Calculated properties

With r²SCAN, we obtain for Nd2O2Se [P-3m1] (under biaxial strain of -2% in the (0001) plane) a magnetic moment of 1.2 μB/atom.

Calculations on CrLuO3 [R-3c] with r²SCAN yield a magnetic moment of 0.0 μB/atom.

Calculations on FeSb3 skutterudite (sheared by +4.5% between the [110] and [001] axes) with GGA-PBEsol yield a magnetic moment of 0.2 μB/atom.

Calculations on Ni4Pt2CoMn [Pmm2] with GGA-PBE yield a magnetic moment of 1.1 μB/atom.

Calculations on Cu5Ni4Co [P-6m2] (external pressure of 20 GPa) with revPBE yield a magnetic moment of 0.2 μB/atom.

With WC, we obtain for alpha′-FeCo (uniaxial strain ∥ [110]: -3%) a magnetic moment of 2.2 μB/atom. Experimentally, unstrained FeCo (Pm-3m) has a saturation moment per atom of 2.4 μB (nearly complete atomic order).

Calculations on OsK2H5Br [I4mm] with HSE06 (remark: not the ground state) yield a magnetic moment of 0.2 μB/atom.

Calculations on CrPS4 [C2/m] (under biaxial strain of -1.5% in the (001) plane) with RPBE yield a magnetic moment of 0.5 μB/atom.

With WC, we obtain for an ultrathin sheet of MnI2 (lattice fixed to that of MgI2) a magnetic moment of 1.7 μB/atom.

Calculations on ZnCuGe2O6 [R3] (lattice fixed to that of CuZnSn2O6) with PBE+U (remark: doubtful) yield a magnetic moment of 0.1 μB/atom.

Calculations on ReVS4 [P-3m1] (external pressure of 0.5 GPa) with rev-vdW-DF2 yield a magnetic moment of 0.1 μB/atom.

With GGA-PBE, we obtain for CoRu4 [P-3m1] (lattice fixed to that of Ru4Ir) a magnetic moment of 0.3 μB/atom.

Calculations on NbVO4 [Imm2] with GGA-PBE yield a magnetic moment of 0.3 μB/atom.

Calculations on an ultrathin sheet of FeTe (lattice fixed to that of FeSe) with r²SCAN yield a magnetic moment of 1.3 μB/atom.

Calculations on VFeBa2O6 [Pmm2] (under biaxial strain of -3% in the (100) plane) with GGA-PBE yield a magnetic moment of 0.4 μB/atom.

Calculations on MnAsTe3 [C2/m] with r2SCAN+rVV10 yield a magnetic moment of 0.0 μB/atom.

Calculations on VHfN2 [P4/mmm] (AFM stacking of FM (110) layers) with HSE06 yield a magnetic moment of 0.0 μB/atom.

With GGA-PBE, we obtain for FePt2Ni [P4/mmm] (-1.2% uniaxial strain along [001]) a magnetic moment of 1.1 μB/atom.

Calculations on LuNi5 [P6/mmm] (+1.2% biaxial strain in the (11-20) plane) with GGA-PBEsol yield a magnetic moment of 0.2 μB/atom.

Calculations on FeGaO3 [R32] ((11-20) biaxial strain, ε∥ = +2.4%, ε⊥ = 0) with optB88-vdW (remark: not the ground state) yield a magnetic moment of 1.0 μB/atom. Experimentally, unstrained FeGaO3 (orthorhombic Pc2_1n, Pna21) has a saturation moment per atom of 0.09 μB (ceramic, 5 K, vibrating sample magnetometry).

Calculations on FeMgO2 [P4/mmm] with GGA-PBEsol yield a magnetic moment of 0.7 μB/atom.

Calculations on Mn2SeTe [C222] with RPBE yield a magnetic moment of 0.0 μB/atom.

With GGA-PBE, we obtain for FeNi [Pm-3m] a magnetic moment of 1.8 μB/atom. In the lab, Fe0.5Ni0.5 (alloy, Fm-3m) shows a saturation moment per atom of 1.69 μB (experimental value quoted from Swartzendruber et al.).

Calculations on Fe5Mn [P-3m1] (under biaxial strain of +0.75% in the (0001) plane) with LDA yield a magnetic moment of 1.8 μB/atom.

With r²SCAN, we obtain for Fe5Co2Pt2Ni [P4/mmm] (+2% uniaxial strain along [110], other dimensions held) a magnetic moment of 2.0 μB/atom.

With AM05, we obtain for La2RuMnO6 [Fm-3m] a magnetic moment of 0.4 μB/atom.

Calculations on TiCrCN [Cm] (sheared by +3.6% between the [001] and [010] axes) with GGA-PBEsol yield a magnetic moment of 0.0 μB/atom.

Calculations on γ′-Fe4C [Pm-3m] with GGA-PBEsol yield a magnetic moment of 1.6 μB/atom.

With GGA-PBE, we obtain for μ-Nb6Fe7 [R-3m] a magnetic moment of 0.6 μB/atom.

With GGA-PBEsol, we obtain for Ti2Cr2AgCuS8 [Imm2] ([100] axis strained by +3%, remaining dimensions unchanged) a magnetic moment of 0.4 μB/atom.

With r²SCAN, we obtain for Co2PdFe [I4/mmm] a magnetic moment of 1.7 μB/atom.

With GGA-PBEsol, we obtain for VSe2 [Imma] a magnetic moment of 0.3 μB/atom.